Simulation summary

SevenNet-l3i5 (machine-learned potential) predicts that tetragonal Sr₂Mn₂OTe₂F₂ (I4/mmm) has a compression modulus of 61 GPa.

DFT (LDA) gives cubic TiRhCuGa (F4̄3m) ((111) biaxial strain, ε = -2.4%) an electronic density of states near the Fermi level (within about 0.2 eV) of 0.793 states/eV per atom and an average band velocity magnitude at EF of 2.795 10⁵ m/s.

DFT-r2SCAN predicts that PtAu2 (C2/m) (-2.4% uniaxial strain along [100]) has a calculated band gap of 0.0 eV.

SOGGA predicts that Na2GeN2 (I4/mmm) (-1.5% biaxial strain in the (100) plane) has a wavenumber of the lowest-lying optical phonon at the Brillouin zone centre (negative if imaginary) of 85.37 cm-1.

DFT-HSE06 predicts that β-Ge₃N₄ has a calculated Eg (direct) of 3.764 eV.

r2SCAN+D3(BJ) predicts that monoclinic VHgBr₄ (C2/m) (remark: not the ground state) has a largest local magnetic moment (spin contribution) of 2.635 Bohr magnetons.

DFT-PBEsol predicts that tetragonal PdPtAgGa (I4/mmm) ((001) biaxial strain, ε = +1%) has a wavenumber of the lowest-lying optical phonon at the Brillouin zone centre (negative if imaginary) of 82.25 cm-1.

DFT-HSE06 gives rhombohedral CdScAsS (R3m) a wavenumber of the lowest-lying optical phonon at the Brillouin zone centre (negative if imaginary) of 43.29 cm-1.

DFT (LDA) gives orthorhombic HfZr₂Rh₆Ga₃ (Immm) a calculated band gap of 0.0 eV.

PET-OMAD-S (machine-learned potential) gives rhombohedral K₂LuTlI₆ (R3) a wavenumber of the lowest-lying optical phonon at the Brillouin zone centre (negative if imaginary) of 27.81 cm-1.

r2SCAN+rVV10 gives monoclinic Ni₄ZnSb (C2/m) an atomic volume of 12 A^3/atom.

DFT-PBEsol gives AuZnAl4 (I41/amd) an atomic volume of 18 A^3/atom.

MACE-MPA-0+D3(BJ) (machine-learned potential) predicts that rhombohedral Bi₄Se₃ (R3̄m) has an atomic volume of 30 A^3/atom.

SevenNet-0 (machine-learned potential) gives tetragonal CdGeP₂ (P4̄m2) an atomic volume of 23 A^3/atom. In the lab, CdGeP2 (I-42d) shows a volume of 22.15 Å³/atom (diffraction).

RPA@r2SCAN predicts that cubic MgRhSb (F4̄3m) has a formation enthalpy of -0.5 eV/atom.

MS2 gives rhombohedral Zr₂VAl₃ (R3̄m) (-1.2% axial strain in the [0001] direction) a total magnetic moment per atom of 0.2 μ_B/atom.

revTPSS gives rhombohedral La₃Au₃SbAs₂H₃ (R3) a calculated Eg (direct) of 0.547 eV.

vdW-DF2 gives tetragonal BAl₄As₄Sb (I4̄m2) ([100], [001] shear strain component = +4.5%) a wavenumber of the lowest-lying optical phonon at the Brillouin zone centre (negative if imaginary) of 59.13 cm-1.

DFT-PBEsol predicts that monoclinic Ca₂BiSbO₆ (C2/m) (using the Ca₂InSbO₆ cell parameters) (remark: without LO-TO splitting) has a highest optical phonon frequency at Γ of 748 cm-1.

DFT (LDA) predicts that cubic AgZrRuRh (F4̄3m) (using the MgZrRuRh cell parameters) has an electronic density of states near the Fermi level (within about 0.2 eV) of 1.055 states/eV per atom and an average band velocity magnitude at EF of 2.614 10⁵ m/s.

vdW-DF-C09 gives tetragonal ordered Hf₀.₅Ti₀.₅PdCuAl (P4̄m2) an electronic density of states near the Fermi level (within about 0.2 eV) of 0.463 states/eV per atom.

DFT-PBEsol predicts that tetragonal ordered In₀.₅Ga₀.₁₂₅Al₀.₃₇₅Sb (I4̄m2) has an atomic volume of 32 A^3/atom.

DFT-PBEsol gives tetragonal Tl₂MnSnSe₄ (I4̄2m) a formation enthalpy of -0.3 eV/atom.

DFT-PBEsol predicts that tetragonal TiCu₂Ga (P4/mmm) has an electronic density of states near the Fermi level (within about 0.2 eV) of 0.971 states/eV per atom, an average band velocity magnitude at EF of 3.192 10⁵ m/s, a VRH shear modulus G of 49.63 GPa, an E_VRH of 133.3 GPa, an elastic stiffness c11 of 173.5 GPa and an elastic stiffness c12 of 127.9 GPa.